Simulation summary

Q: What does DFT (PBEsol) give for tetragonal CuGa2PtSr [P4/nmm] (remark: without LO-TO splitting)?
A: The maximum zone-center phonon frequency (no LO-TO splitting) is 206 cm⁻¹.

Q: What does optB86b-vdW give for triclinic C4H5IN2O [P-1]?
A: The calculated Eg is 3.31 eV.

Task: estimate the DFT (r2SCAN) result for monoclinic BiCa2O6Ta [C2/m].
Answer: atomic volume 14.0 Å^3/atom

Task: estimate the hybrid DFT (HSE06) result for orthorhombic LaO4Y2 [Cmcm].
Answer: ΔEf -3.38 eV/atom

Task: estimate the r2SCAN+D3(BJ) result for trippkeite As2CuO4 ((110) in-plane biaxial strain of +0.75%).
Answer: maximum local spin moment 0.676 μ_B, E_strained − E_unstrained 0.471 meV atom⁻¹ and average in-plane stress (tensile positive) 0.987 GPa

Q: What does DFT (PBEsol) give for tetragonal Al3Cu6NbTi2 [P4/mmm] ((001) in-plane biaxial strain of -1%)?
A: The strain perpendicular to the (001) plane is 1.302 %.

Q: What does HSEsol give for monoclinic MgMnO2 [P21/m] (sheared by +1.5% between the [100] and [010] axes)?
A: The calculated direct band gap is 3.729 eV and the maximum local spin moment is 4.521 μ_B.

Task: estimate the hybrid DFT (HSE06) result for hexagonal Hf2S [P63/mmc] (sheared by +1.5% between the [0001] and [11-20] axes).
Answer: calculated Eg 0.00 eV

Experiment gives unstrained AuCl4Rb (layered ABX4 type, monoclinic, C2/c) an optical gap of 2.37 eV (powder absorption spectroscopy).
Q: What does DFT (PBEsol) give for monoclinic AuCl4Rb [P21/c] (with the lattice vectors of KAuCl4)?
A: The calculated Eg is 1.26 eV.

Task: estimate the LDA+U result for trigonal BaGd2Se3 [P-3m1] (remark: not the ground state).
Answer: calculated Eg 0.00 eV

When Se2W (1H monolayer, P63/mmc) is measured, the hole mass is 0.42 m_e (monolayer, doped, scanning SET compressibility).
Task: estimate the mTASK result for hexagonal Se2W [P-6m2] (sheared by +5.4% between the [11-20] and [1-100] axes).
Answer: hole effective mass (harmonic mean over directions) 0.900 m0

Task: estimate the AM05 result for trigonal Cd5SSe5Zn [P3m1] (remark: doubtful: it includes the strain energy of another functional's geometry).
Answer: ΔEf -0.53 eV/atom

Task: estimate the hybrid DFT (HSE06) result for monoclinic As2CsO8Ta [C2/m].
Answer: calculated Eg 5.05 eV

Task: estimate the hybrid DFT (HSE06) result for tetragonal Pd4RhSc5 [P4/mmm].
Answer: DOS near EF (about ±0.2 eV) 0.433 states/eV per atom

Task: estimate the DFT (LDA) result for tetragonal CuFSrTe [P4/nmm].
Answer: hole effective mass (harmonic mean over directions) 0.438 m0

Task: estimate the rev-vdW-DF2 result for cubic GeOs [P213] (remark: doubtful: it includes the strain energy of another functional's geometry).
Answer: ΔEf 0.12 eV/atom